Computed values

[HSE06] InAl3P3As in Cm, (010) surface, 4.0 Å film: conduction band minimum below the vacuum level = 3.47 eV
[HSE12s] MgHfZn, (100) film, about 8 Å thick: calculated band gap Eg = 0.00 eV
[r2SCAN] HfNb₇C₆Si₂ in P3m1, trigonal, substitutional W impurity at the Nb site (site 5 of 7), x_W = 3.57% (remark: doubtful: a reported test of magnetic order or of stability may not show what is said of it): density of states N(E) averaged over approximately EF ± 0.4 eV = 0.371 states/eV per atom
[r2SCAN] Ge₂Si in P3̄m1, trigonal: atomic volume = 21.8 Å^3/atom
[LDA] Ga2PAs in R-3m: atomic volume = 21.5 Å^3/atom
[LDA] TiMoN₂ (101̄0) in P3̄m1, trigonal, 4.9 Å thick film: density of states N(E) averaged over approximately EF ± 0.2 eV = 0.553 states/eV per atom
[HSEsol] NbRu₃ (0001) in P6₃/mmc, hexagonal, 8.7 Å thick film: calculated band gap Eg = 0.00 eV [experiment: bulk NbRu3 (phase not stated): band gap = 0 eV (a metal, no gap)]
[PET-OMAD-S (machine-learned potential)] ordered Zr₂Se₀.₅S₀.₅ in C2/m, monoclinic: enthalpy of formation = -1.05 eV/atom
[r2SCAN] Ta₅V₅Si₆ in Amm2, orthorhombic, neutral N at an interstitial site, 32-atom host supercell: density of states N(E) averaged over approximately EF ± 0.4 eV = 0.579 states/eV per atom
[HSE06] MoTe2, sheet: VBM depth below vacuum = 5.18 eV
[r2SCAN] Rb₂LiVO₄ in Cmc2₁, orthorhombic, neutral Rb self-interstitial, 32-atom host supercell: net spin magnetic moment per cell = 1 μB, max. atomic spin moment ms = 0.678 μB
[MEAM (force field)] TiCo₅ (100) in Cmmm, orthorhombic, 3.5 Å thick film: surface formation energy = 2.30 J m⁻²
[r2SCAN] Sr₂CaPt₆PdB₂ in P1̄, triclinic, neutral antisite Pt on the B sublattice, 36-atom host supercell: density of states N(E) averaged over approximately EF ± 0.4 eV = 0.349 states/eV per atom
[HSE06] V4MoWNi2 in Cmmm: density of states N(E) averaged over approximately EF ± 0.4 eV = 0.864 states/eV per atom, mixing energy relative to V₂MoNi and V₂WNi in the P4/mmm structure = 1.727 meV atom⁻¹
[r2SCAN] Y₆MoO₁₂ in R3̄, rhombohedral, substitutional La impurity at the Y site, x_La = 5.56% (remark: doubtful: the cell isn't fully relaxed): calculated largest spacing between adjacent energy levels near the Fermi level = 2.577 eV, calculated electronic gap between occupied and empty levels = 2.577 eV
[LDA] SrTeF₆ (100) in C2/m, monoclinic, 13.4 Å thick film: VBM depth below vacuum = 7.53 eV
[SOGGA] TiPd₁₂Sn₃ in P4/mmm, tetragonal: density of states N(E) averaged over approximately EF ± 0.4 eV = 0.350 states/eV per atom
[r²SCAN+SOC] Y₂AuAg₃ (110) in P4mm, tetragonal, 5.2 Å thick film: work function = 3.37 eV
[PBEsol] TiCoNi₄Al₄ in Cm, monoclinic: θD^el = 529.3 K
[PBEsol] Sr₂CuInO₃S in P4/nmm, tetragonal: calculated largest spacing between adjacent energy levels near the Fermi level = 0.732 eV, calculated electronic gap between occupied and empty levels = 0.732 eV [experiment: band gap = 2.29 eV (powder, diffuse reflectance)]
[r2SCAN] Ti₂Rh (001) in Cmcm, orthorhombic, 8.7 Å thick film: average nearest-neighbour interatomic distance = 2.590 Å, slab thickness between the outermost nuclei = 6.766 Å, shortest interatomic distance = 2.508 Å
[optB88-vdW] CaYPd₅Ge₂ in P4/mmm, tetragonal, substitutional Al impurity at the Ge site, substituted fraction x = 1/8 (remark: doubtful: it includes the strain energy of another functional's geometry): substitution energy = -0.55 eV
[r2SCAN] Sc3RuPt2 in P4/mmm: density of states N(E) averaged over approximately EF ± 0.2 eV = 0.332 states/eV per atom
[r2SCAN] ordered InP₀.₂₅As₀.₅Sb₀.₂₅ (100) in I4̄2m, tetragonal, 12.3 Å thick film: surface formation energy = 0.95 J m⁻²
[rVV10] NbSn₂TeS₃Se₂ in Cm, monoclinic: density of states N(E) averaged over approximately EF ± 0.4 eV = 0.321 states/eV per atom, mixing energy relative to NbSn₂S₄Se₂ and NbSn₂Te₄Se₂ in the C2/m structure = -5.239 meV atom⁻¹
[PBEsol] HfTa₅W₆ in Immm, orthorhombic: enthalpy of formation = -0.05 eV/atom
[vdW-DF3-opt2] Pt₂NiAl₄ (101̄0) in R3̄m, rhombohedral, 4.8 Å thick film: work function = 4.64 eV
[MS-B86bl] Zr₃Rh₂PdAlIn₂ in Amm2, orthorhombic: atomic volume = 18.5 Å^3/atom
[rVV10] 2H-SnS₂, substitutional Li impurity at the Sn site, x_Li = 16.7% (remark: doubtful: it relaxed to a cell whose proportions differ from the given one's by over 8%): net spin magnetic moment per cell = 2.562 μB, max. atomic spin moment ms = 0.294 μB
[HSE06] ordered Ga₀.₅Al₀.₅As₀.₅Sb₀.₅ in Pmc2₁, orthorhombic: calculated band gap Eg = 0.88 eV
[r2SCAN] SrCaPI in R3m, rhombohedral: lattice parameter along the a axis = 4.418 Å, c = 22.93 Å
[PBEsol] Ca3SiO in Imma, Cd substituting for Ca (11-fold site), 4.17% Cd: calculated electronic gap between occupied and empty levels = 0.000 eV